We ran DFT-PBEsol on Li<sub>2</sub>AlZn in No. 216 (1/1 SL) and found that its Poisson's ratio (Voigt–Reuss–Hill average) is 0.179, its aggregate compressional wave velocity V<sub>P</sub> is 5.831 km/s, its v<sub>t</sub> (polycrystal) is 3.647 km/s and its θ<sub>D</sub>^el is 490.6 K. We ran PET-OMAD-S (machine-learned potential) on B3 BeS (under 12 GPa pressure) and found that its V/N is 12.8 Å³/atom. We ran DFT-PBEsol on fcc Ca in No. 225 and found that its V/N is 40.6 Å³/atom. As measured, it has a volume of 43.34 Å³/atom (diffraction). We ran DFT-PBE on hexagonal LiO in P63/mmc and found that its hole effective mass (harmonic mean over directions) is 3.174 m_0. When NbTiMo<sub>2</sub> in No. 65 is calculated with DFT-PBEsol, the ρ is 8.714 g cm⁻³, the mean nearest-neighbour distance is 2.688 Å, the lattice constant a is 3.178 Å, the lattice parameter b is 4.553 Å, the c-axis lattice parameter is 8.762 Å and the mean distance d<sub>avg</sub> of the 8 nearest atoms from the Ti site is 2.723 Å. When Li<sub>4</sub>IBr<sub>3</sub> in No. 221 is calculated with PET-OMAD-S (machine-learned potential), the modulus of rigidity (Hill average) is 17.32 GPa, the polycrystalline Young's modulus (Hill) is 43.15 GPa, the Γ-point frequency of the computational cell's topmost phonon branch is 298.8 cm^-1, the mixing energy relative to LiBr and LiI in the Fm-3m structure is 21.38 meV atom⁻¹, the Poisson's ratio (Voigt–Reuss–Hill average) is 0.245 and the aggregate compressional wave velocity V<sub>P</sub> is 3.669 km/s. When HgGaO<sub>2</sub> in No. 194 is calculated with DFT-PBEsol, the DOS within ~0.2 eV of E<sub>F</sub> is 0.446 states/eV per atom, the modulus of rigidity (Hill average) is 41.02 GPa, the polycrystalline Young's modulus (Hill) is 111.3 GPa, the elastic tensor component C<sub>11</sub> is 223.3 GPa, the elastic tensor component C<sub>12</sub> is 90.75 GPa and the elastic tensor component C<sub>13</sub> is 59.79 GPa. We ran DFT-PBEsol on hexagonal La<sub>2</sub>O<sub>2</sub>S and found that its modulus of rigidity (Hill average) is 53.44 GPa, its polycrystalline Young's modulus (Hill) is 137.6 GPa, its elastic tensor component C<sub>11</sub> is 174.6 GPa, its elastic tensor component C<sub>12</sub> is 81.89 GPa, its elastic tensor component C<sub>13</sub> is 73.16 GPa and its elastic tensor component C<sub>33</sub> is 166.3 GPa. We ran DFT-PBEsol on PbFCl-type LaSF and found that its V/N is 18.5 Å³/atom. Experimentally, it has a volume of 19.09 Å³/atom (diffraction). We ran optB88-vdW on ZrWSi<sub>2</sub> in No. 187 and found that its DOS within ~0.2 eV of E<sub>F</sub> is 0.776 states/eV per atom and its Fermi velocity averaged over the Fermi surface is 4.004 10⁵ m/s. We ran DFT-PBEsol on CdAs<sub>2</sub> in No. 98 (-1.6% (001) biaxial strain) (remark: doubtful: the gap is so narrow that the bands may be crossed or inverted) and found that its calculated electronic band gap is 0.06 eV. Experiment gives unstrained CdAs2 (I4122) a band gap of 1.0 eV (approximate value, crystalline). When scheelite-type SrWO<sub>4</sub> is calculated with DFT-PBEsol, the elastic tensor component C<sub>44</sub> is 31.02 GPa, the Γ-point frequency of the computational cell's topmost phonon branch is 912.0 cm^-1, the Poisson's ratio (Voigt–Reuss–Hill average) is 0.306, the aggregate compressional wave velocity V<sub>P</sub> is 4.221 km/s, the v<sub>t</sub> (polycrystal) is 2.230 km/s and the θ<sub>D</sub>^el is 304.5 K. We ran DFT-PBEsol on cubic Laves phase LuAl2 in Fd-3m and found that its λ<sub>e</sub>-ph is 0.380 and its average distance an electron travels between collisions at 300 K is 6.680 nm. When Ni<sub>3</sub>Cu<sub>3</sub>Sn<sub>2</sub> in No. 187 is calculated with WC, the calculated electronic band gap is 0.00 eV. We ran DFT-r2SCAN on ceria (CeO<sub>2</sub>) (under 5 GPa pressure) and found that its hole effective mass (harmonic mean over directions) is 1.357 m_0. We ran PET-MAD-S 1.6 (machine-learned potential) on GaBAs<sub>2</sub> in No. 115 (-3.6% axial strain along [110] at fixed cross-section) and found that its energy relative to the unstrained structure is 12.07 meV atom⁻¹ and its σ<sub>uniaxial</sub> (tensile > 0) is -5.997 GPa.